crystal	symmetry	case	functional	mean atomic volume [Å³/atom]	measured
Hg2MgZnSe2Te2	Pmm2	periodic 1/1 multilayer	PET-OMAD-S (machine-learned potential)	29.4	-
B31 rhodium germanide	-	-	SevenNet-0 (machine-learned potential)	15.4	volume 15.01 Å³/atom (diffraction)